First-principles data

At the Boltzmann equation in PET-MAD, on a structure that the potential relaxed and DFT didn't level, Na₃Li₃Al₂F₁₂ in Ia3̄d (temperature: 300) shows a mean LTC at room temperature (phonon Boltzmann equation, machine-learned force field) of 2.27 W/mK, a κL along the highest-κL direction (BTE, MLIP, 300 K) of 2.27 W/mK, a lowest principal lattice thermal conductivity (LTC) at room temperature from a phonon BTE calculation with a machine learning potential (MLP) of 2.27 W/mK, a MLIP-based Boltzmann-transport lattice thermal conductivity anisotropy (highest/lowest direction) at room temperature of 1.00, an average isotopically pure lattice thermal conductivity at room temperature (BTE, machine-learning potential) of 2.28 W/mK and a mean frequency-normalised phonon linewidth at room temperature from MLIP-based Boltzmann transport of 3.96 %.
According to DFT (PBEsol), Cu6Zn2Al in Immm has a ρph(300 K) along the most conductive axis of 3.68 μΩ-cm, a maximum-to-minimum directional resistivity ratio of 1.08, a Ziman resistivity ρe-ph at T = 77 K of 0.63 μΩ-cm, a phonon-limited TCR at room temperature of 0.361 % per K, an electron mean free time in the Drude model at room temperature of 16.7 fs and a plasma frequency (PBEsol) of 8.73 eV.
At the r2SCAN meta-GGA level, the (310) surface of Ti₄TaN₅ in I4/m shows a surface energy of 1.47 J/m2.
According to r2SCAN meta-GGA, the (203) surface of ZrSi₂ in P4₂/nmc has a surface energy of 1.73 J/m2.
According to r2SCAN meta-GGA, CaCo2As2 in I4/mmm has a highest magnetic moment on any atom of 0.86 Bohr magnetons, a volume magnetization μ0M of 0.24 T, a magnitude of the spin polarisation P at the Fermi energy of 16 % and an energetic preference for ferromagnetism over the lowest-lying alternative ordering of 9 meV per magnetic atom. When CaCo2As2 (I4/mmm) is measured, the ordered moment is 0.37 μB (for Co, 10 K, saturation magnetisation).
According to r2SCAN+rVV10, Re₂Os in P6₃/mmc has a total magnetic moment per atom of 0.00 Bohr magnetons per atom.
According to r2SCAN meta-GGA, GaP in P63/mmc has a theoretical density of 4.95 g/cm^3, a formation energy ΔEcp relative to the most competing phases of 538 meV/atom, a cohesive energy per atom of 3.10 eV/atom and a N(EF) of 0.32 per eV per atom. Experiment gives GaP (zincblende, F-43m) a density of 4.13 g/cm³ (300 K) and a cohesive energy of 3.65 eV per atom.
At the Boltzmann equation in r2SCAN level, CsInWO₄BrCl in P1̄ shows a proportion of κL due to wave-like phonon tunnelling at room temperature (Boltzmann equation, r2SCAN) of 37.93 %, a κL anisotropy (max/min) at room temperature from the r²SCAN phonon BTE of 2.01, a lowest directional κL at room temperature (r2SCAN, phonon BTE) of 0.35 W/mK, a r2SCAN Boltzmann-equation mean phonon linewidth relative to frequency at room temperature of 5.95 % and an orientationally averaged κ_lat at room temperature from r2SCAN of 0.52 W/mK.
According to HSE06+D3, Ga2Se5 in I4/m has a theoretical minimum direct band gap of 2.39 eV, a theoretical band gap with SOC of 2.26 eV, a theoretical density of 5.52 g/cm^3 and a formation energy ΔEcp relative to the most competing phases of 44 meV/atom.
According to r2SCAN meta-GGA, Fe₃Ge₄Sb₃ in Im3̄m has a bulk modulus of 66 GPa.
According to r2SCAN meta-GGA, CrRh₃O₆ in R3̄ has a phonon mean free path at 50% cumulative lattice thermal conductivity at room temperature (BTE, r2SCAN) of 211.9 nm and a fractional four-phonon contribution to the inverse lifetime of heat-carrying phonons at room temperature from Boltzmann transport theory at the r2SCAN level of 2.0 %.
At the r2SCAN meta-GGA level, ordered W₀.₅Mo₀.₅B₄ in P6̄m2 shows a total magnetic moment per atom of 0.00 Bohr magnetons per atom.
At the r2SCAN meta-GGA level, CaAgI₃ in C2/m shows an enthalpy of formation of -1.22 eV/atom.
According to HSE06 hybrid DFT, BaPbHfTiS₆ in P2₁/m has a theoretical minimum direct band gap of 1.38 eV.
At the r2SCAN meta-GGA level, the (101̄0) surface of Zr₂BAs in P6₃/mmc shows a work function of 4.59 eV.
At the HSE06 hybrid DFT level, Na₆Cd₉TiSn₂O₁₈ in C2 shows an enthalpy of formation of -1.50 eV/atom.
At the r2SCAN+rVV10 level, the (013) surface of Sn₃TeSe₂ in Pnma (remark: perhaps lowered by a distortion) shows a surface energy of 0.35 J/m2.
At the r2SCAN+U level, K₂Ni₂O₃ in I2₁3 shows a highest magnetic moment on any atom of 1.49 Bohr magnetons, a volume magnetization μ0M of 0.00 T and an energetic preference for ferromagnetism over the lowest-lying alternative ordering of -61 meV per magnetic atom.
At the r2SCAN meta-GGA level, HfZr₂O in Pnna shows a plasma energy ħω_p (r2SCAN) of 2.88 eV, a 300 K resistivity of 8-nm-wide square nanowires calculated with the r²SCAN functional of 26.0 μΩ-cm, a ρph(77 K) from Ziman's formula with r2SCAN of 7.00 μΩ-cm, a r2SCAN Drude scattering time τ at room temperature of 12.5 fs, a temperature coefficient of the phonon-limited resistivity at room temperature in r2SCAN of 0.370 % per K and a ratio of the largest to the smallest principal resistivity calculated with r2SCAN of 7.86.
At the r2SCAN meta-GGA level, the (100) surface of Mn₂GeTe₄ olivine shows a work function of 5.01 eV.
At the r2SCAN+rVV10 level, Bi4S5 in I4/m shows a theoretical density of 6.79 g/cm^3, a formation energy ΔEcp relative to the most competing phases of 162 meV/atom, a cohesive energy per atom of 3.10 eV/atom and a N(EF) of 0.48 per eV per atom.
At the perturbation theory (r2SCAN) level, NaCu3HfSe4 in P-43m (temperature: 900, bands: hse06, carriers: electrons, doping: 19) shows an electronic contribution to the dielectric constant as entered in AMSET of 5.8.
At the r2SCAN meta-GGA level, the (101) surface of ordered Ge₀.₇₅Si₀.₂₅ in I4̄2d shows a surface energy of 1.25 J/m2.
According to r2SCAN meta-GGA, NaMoF₄ in P2₁/c has a cell volume per atom of 13.6 A^3/atom.